Simulation summary

crystal & symmetry & observed & method & remark & energy of formation [eV per atom] \\
\hline
CCaGeO & P3m1 & - & PBE & - & -0.02 \\
O$_8$PbSi$_3$ & C2 & - & SevenNet-0 (machine-learned potential) & - & -2.24 \\
BiLi$_3$Te$_4$ & I$\bar{4}$2m & - & r²SCAN & doubtful: it includes the strain energy of another functional's geometry & -0.57 \\
MoS$_3$SeV & P3m1 & - & r²SCAN+rVV10 & doubtful: it includes the strain energy of another functional's geometry & -1.02 \\
TiHfO4 & Cmmm & TiHfO4 (orthorhombic alpha-PbO2 type, disordered, Pbcn): formation enthalpy = -2034 kJ/mol (powder, 298 K, oxide-melt solution calorimetry with tabulated oxide enthalpies) & MACE-MPA-0+D3(BJ) (machine-learned potential) & - & -3.46 \\
S$_5$SeZn$_6$ & P$\bar{4}$m2 & - & PBEsol & - & -0.80 \\
Ca$_2$Cl$_3$PSn & P4/mmm & - & PET-OMat-S (machine-learned potential) & - & -1.64 \\
CoP$_2$Zr & P4/nmm & - & SevenNet-0 (machine-learned potential) & - & -0.99 \\